half-Heusler lithium zinc nitride
functional: r2SCAN
ion-clamped dielectric constant (r²SCAN): 6.44

rubidium tetrachlorocuprate [Cmce]
functional: r2SCAN
max. atomic moment: 0.58 Bohr magnetons
magnetization: 0.06 T
lowest energy among non-FM spin configurations, referenced to FM: 0.0 meV per magnetic atom

Ga₃Co₅ [Cmmm]
functional: r2SCAN
net magnetization: 0.76 μ_B/atom

gadolinium oxyselenide [I4/mmm]
functional: r2SCAN
V/N: 18.2 Å^3/atom
measured: Gd2O2Se (P-3m1): volume 17.81 Å³/atom (diffraction)

GaY₂LaO₆ [Cmc2₁]
functional: HSE06
calculated E_g (direct): 5.64 eV

Li₂BF₅ [P4₂22]
functional: PBE
V/N: 17.2 Å^3/atom

lead manganite [P1]
functional: r²SCAN+rVV10
remark: the magnetic order is undecided
net magnetization: 0.25 μ_B/atom

Fe₂TlS₂ [Cmcm]
functional: r2SCAN
calculated density: 6.43 g/cm^3
energy above the convex hull of competing phases: 18 meV/atom
cohesion energy: 3.94 eV/atom

Co₂TaB₃ [P6/mmm]
functional: r2SCAN
net magnetization: 0.00 μ_B/atom

K2LiMoCl6 [R3], double counting: following, kelvin: 600
functional: PBEsol+DMFT at 600 K
relative spectral weight of the magnetic ions at the poorer edge of that gap: 78 %

KAs₄O₆Br [P6/mmm]
functional: r2SCAN
ion-clamped dielectric constant (r²SCAN): 3.75

C₄N₃Cl₇ [Pm]
functional: r²SCAN+D4
calculated density: 1.72 g/cm^3